| Compound | Symmetry | System | Theory | Result | expt. |
|---|---|---|---|---|---|
| AlGaP2 | P-4m2, tetragonal | - | DFT-PBE | min. optical phonon freq. at Γ (imag. as negative) 122.8 cm⁻¹; average electronic part of the relative permittivity 9.344 | - |
| epsilon-ZrH2 | - | under 8 GPa | PW91 | volume 9 Å3/atom | ZrH2 (I4/mmm) at ambient pressure: volume 9.13 Å³/atom (diffraction) |